Computed values

At the r2SCAN + spin-orbit coupling level, RbLaS2 (rubidium lanthanum sulfide) [R-3m, #166] shows a bandgap (r2SCAN, SOC included) of 2.93 eV. Experiment gives RbLaS2 (R-3m) a band gap of 3.84 eV (doped, band edge in photoluminescence excitation).